C5H6BrClN4 (C2/c): calculated and measured properties

Volume. Calculations give 10.85 Å³/atom with r2SCAN+rVV10. Experiment gives 11.18 Å³/atom (120 K, diffraction).